C6H14Cl2FeNO5 (P-1): theory against experiment

Volume: experiment: 10.78 Å³/atom (100 K, diffraction) | calculated: r2SCAN+rVV10 10.18 Å³/atom